With DFT-PBE, we obtain for Sc2MnAlO6 (space group P4/mmm) (at 8 GPa) an atomic volume of 9.6 A^3/atom.

With DFT-PBE, we obtain for monoclinic C1 Hf1 N2 Zr2 (space group C2/m, monoclinic) (+0.5% (001) biaxial strain) a near-Fermi-level density of states (DOS, window half-width ≈ 0.4 eV) of 0.275 states/eV per atom.

With rev-vdW-DF2, we obtain for gamma-gallium selenide an atomic volume of 24.9 A^3/atom. As measured, GaSe (P63/mmc) has a volume of 24.24 Å³/atom (diffraction).

Calculations on orthorhombic ordered YGa0.5Al0.5N2 (space group Pmm2, orthorhombic) with PET-OMAD-S (machine-learned potential) yield a formation energy from the elements of -1.17 eV atom⁻¹.

Calculations on cubic Be1 Co2 Ti1 (space group Fm-3m, cubic) (+1.5% (110) biaxial strain) with PET-OMat-S (machine-learned potential) yield an atomic volume of 11.1 A^3/atom.

Calculations on orthorhombic ordered TiSi0.75Ge0.25 (space group Fmmm, orthorhombic) (ε_[001] = +1.2%, uniaxial) with DFT-r2SCAN yield a near-Fermi-level density of states (DOS, window half-width ≈ 0.2 eV) of 0.566 states/eV per atom, a strain energy per atom of 0.306 meV atom⁻¹ and a σ (uniaxial, tension positive) of 0.740 GPa.

With DFT-PBE, we obtain for VGaP (space group P-62m) (remark: doubtful: it includes the strain energy of another functional's geometry) a formation energy from the elements of -0.20 eV atom⁻¹.

Calculations on RbAgF3 (space group Pm-3m) with DFT-r2SCAN yield an atomic volume of 16.5 A^3/atom. Experimentally, RbAgF3 (I4/mcm) has a volume of 16.94 Å³/atom (diffraction).

Calculations on rhombohedral ordered CuTa0.5Nb0.5O3 (space group R3, rhombohedral) (P = 6 GPa) with DFT-PBE (remark: doubtful) yield a hole effective mass (harmonic mean over directions) of 2.212 m₀.

Calculations on trigonal MgSiN2 (magnesium silicon nitride) (space group P3m1, trigonal) (cell parameters taken from MgGeN2) with DFT-PBE yield an average nearest-neighbor distance ⟨dNN⟩ of 1.838 angstrom and a d_avg (Si site to first-shell neighbours) of 1.668 angstrom.

With DFT-PBEsol, we obtain for cubic ordered Rb0.5K0.5Au (space group Fm-3m, cubic) (P = 2 GPa) a lowest zone-centre optic mode frequency (negative when imaginary) of 40.57 cm^-1.

Calculations on Ge5C3 (space group P3m1) with DFT-r2SCAN yield a near-Fermi-level density of states (DOS, window half-width ≈ 0.2 eV) of 0.312 states/eV per atom.

With SevenNet-0 (machine-learned potential), we obtain for quartz-type boron arsenate an atomic volume of 10.9 A^3/atom. Experiment gives BAsO4 (P3121) a volume of 10.25 Å³/atom (diffraction).

With DFT-PBE, we obtain for cubic ordered AgCl0.5Br0.5 (space group Fd-3m, cubic) a D_calc of 5.856 g/cm^3, an average nearest-neighbor distance ⟨dNN⟩ of 2.846 angstrom and a lattice constant a of 11.45 angstrom.

With DFT-PBE, we obtain for orthorhombic BaI2 (barium iodide) (space group Pnma, orthorhombic) a calculated minimum direct band gap of 3.239 eV.

Calculations on B2 nickel monoaluminide (ε_[111] = -1%, uniaxial) with PET-OMAD-S (machine-learned potential) yield an atomic volume of 11.7 A^3/atom. Measurements on unstrained NiAl (Pm-3m) find a volume of 11.96 Å³/atom (diffraction).

Calculations on orthorhombic ordered Si0.5Ge0.5 (space group Fmmm, orthorhombic) with PET-MAD-S 1.6 (machine-learned potential) (remark: without LO-TO splitting) yield a highest optical phonon frequency at Γ of 493 cm^-1. When Si0.5Ge0.5 (diamond-type random alloy, Fd-3m) is measured, the highest zone-centre phonon is 490 cm⁻¹ (film, 300 K, Raman scattering).

With GFN1-xTB (tight binding), we obtain for face-centered cubic rhodium metal a Hill-averaged shear modulus GH of 89.07 GPa, a Young's modulus E in the Hill approximation of 231.8 GPa, an elastic modulus C11 of 302.6 GPa, an elastic modulus C12 of 139.8 GPa, an elastic modulus C44 of 94.56 GPa and a Poisson's ratio (Hill) of 0.301. In experiments on it, the shear modulus is 150 GPa (fcc), the Young's modulus is 370 GPa, the C11 is 412.6 GPa (single crystal, 300 K), the C12 is 194 GPa (single crystal), the C44 is 184.1 GPa (single crystal, 300 K) and the Poisson's ratio is 0.26 (fcc, 293 K).

Calculations on monoclinic F10 Fe1 Mn1 Zn2 (space group P21/c, monoclinic) with DFT-r2SCAN yield a magnetic moment of 0.00 μ_B/atom.

With HSE06@PBE, we obtain for NaF (space group Pm-3m) a calculated bandgap energy of 7.82 eV. Experiment gives NaF (NaCl structure, Fm-3m) a band gap of 11.6 eV.

With DFT-PBEsol, we obtain for B1 indium nitride (cell parameters taken from ScN) (remark: without LO-TO splitting) a highest optical phonon frequency at Γ of 392 cm^-1. In experiments on InN (F-43m), the highest zone-centre phonon is 457 cm⁻¹ (film, Raman scattering).

With SevenNet-0 (machine-learned potential), we obtain for trigonal Ir1 Ni2 Si6 (space group P-3m1, trigonal) an atomic volume of 14.1 A^3/atom.

With DFT (LDA), we obtain for monoclinic ordered Mn2Ga0.5Al0.5B2 (space group C2/m, monoclinic) (+1.5% biaxial (010) strain at constant perpendicular cell length) a magnetic moment of 0.14 μ_B/atom.

With PET-OMat-S (machine-learned potential), we obtain for trigonal Mo2 N4 Ta1 W1 (space group P3m1, trigonal) (ε_[0001] = -1%, uniaxial) an atomic volume of 10.3 A^3/atom.